[HSEsol] MgPH in Ama2, #40: theoretical bandgap = 2.70 eV
[DFT (r2SCAN)] AgIn5Hf2(BO3)8 in R-3, #148: ε∞ (r2SCAN) = 3.49
[DFT (LDA)] Zr7WB16 in P6/mmm, #191: compression modulus = 272 GPa
[DFT (r2SCAN)] MnTi2O5 in Pbam, #55: mass density = 4.31 g/cm³, energy relative to competing phases = 90 meV/atom, cohesive energy of the solid = 6.27 eV per atom
[r2SCAN+rVV10] Hf2ZrGe3Sb2Te in P4/nmm, #129: ΔHf = -0.67 eV per atom
[DFT (r2SCAN)] Zr2Nb2C3As in P63/mmc, #194, rich: C: surface energy of the most stable facet and termination in the C-rich limit = 1.24 J/m², Φ (lowest-energy face, lowest-energy termination, C-rich limit) = 5.60 eV
[r2SCAN+rVV10] Na3SbO in Cmc21: energy relative to competing phases = 37 meV/atom
[r2SCAN+U] MnMoO4 in C2/m, #12: mass density = 4.44 g/cm³, energy relative to competing phases = 28 meV/atom [observed: density = 4.05 g/cm³ (α, 297 K, pycnometry)]
[DFT (r2SCAN)] K2PtC2 in P-3m1: ΔHf = -0.18 eV per atom
[DFT (r2SCAN)] ScWB3 in Cmcm, #63: shear modulus of elasticity = 235 GPa, Young's modulus E = 543 GPa
[r2SCAN+D4] BiGeSe2I in P63mc, #186: ΔHf = -0.34 eV per atom
[r2SCAN+U] Na2Ni2Mo3O12 in P-1, #2: volume per atom = 13.9 Å³/atom
[r2SCAN+U+rVV10] Mn2Si4O11 in P-1, #2: theoretical minimum direct band gap = 2.21 eV
[r2SCAN+U+rVV10] Cu(NO3)2 in P41212, #92, (201)-oriented surface (remark: may be polar): surface energy σ = 0.11 J/m²
[a Pourbaix diagram (r2SCAN+rVV10, with tabulated energies of ions and oxides)] TeO2 in P21/c, pH: 7: Gibbs free energy relative to the stable Pourbaix phases at 1.23 V and pH 7 = 0.29 eV per atom, fraction of atoms, not counting oxygen and hydrogen, that pass into solution or the gas phase at pH 7 and a potential of 1.23 V = 100 %, V(O-containing solid products)/V(parent) at pH 7, E = 1.23 V = 0.0
[DFT (r2SCAN)] ScMgHfGaB5 in P-3m1: magnetic moment = 0.00 Bohr magnetons per atom
[DFT (r2SCAN)] Ba6CdNi2W3O18 in P-3m1, #164: theoretical bandgap = 3.03 eV
[DFT (r2SCAN)] MgAl10O15 in P3: magnetic moment = 0.00 Bohr magnetons per atom
[r2SCAN+rVV10] Si2O3 in R32, #155: magnetic moment = 0.00 Bohr magnetons per atom
[RPBE] Ni2Cu49Ge6 in Cm, (001) surface (remark: relaxed again to a volume 9% larger than its try's): RPBE ΔE_ads(*H) = -0.37 eV, OH adsorption energy (RPBE) = -0.10 eV, DFT-RPBE adsorption energy of atomic hydrogen minus that of OH = -0.26 eV
[hybrid DFT (HSE06)] Na16W7TeO32 in P-43m, #215: theoretical bandgap = 5.30 eV
[r2SCAN+rVV10] CsGaCl4 in Pnma, #62: compression modulus = 13 GPa
[DFT-PBEsol] CsRh4Ge3 in P4/mmm, #123: compression modulus = 55 GPa
[DFT (r2SCAN)] BaSrPd4Si4 in P4/mmm, #123: magnetic moment = 0.00 Bohr magnetons per atom
[DFT (r2SCAN)] Yb4ZrN4 in C2/m, #12 (remark: the magnetic order is undecided): maximum local magnetic moment = 0.48 Bohr magnetons, magnetization = 0.19 T, unsigned degree of spin polarisation at EF = 92 %, energy change from FM to the most stable non-FM ordering = 3 meV per magnetic atom
[DFT (r2SCAN)] TlV4S8 in R3m, (10-14) surface: surface energy σ = 0.20 J/m²
[hybrid DFT (HSE06)] AgCu2TaSe4 in P-42m, #111: theoretical bandgap = 2.37 eV
[hybrid DFT (HSE06)] AcInN2 in Pna21, #33: magnetic moment = 0.00 Bohr magnetons per atom
[DFT (r2SCAN)] Na3LaMo4O12 in Im-3, #204: magnetic moment = 0.00 Bohr magnetons per atom
[r2SCAN+rVV10] W2SbTe3 in Pmn21: volume per atom = 24.9 Å³/atom
[DFT (r2SCAN)] La10Ru7Rh3Si10 in P-4m2, #115: mass density = 6.91 g/cm³, energy relative to competing phases = 4 meV/atom, cohesive energy of the solid = 5.78 eV per atom, D(EF) = 0.54 per eV per atom
[hybrid DFT (HSE06)] Mg24HgZn7O32 in P4/mmm: theoretical electronic band gap Eg with SOC included = 3.68 eV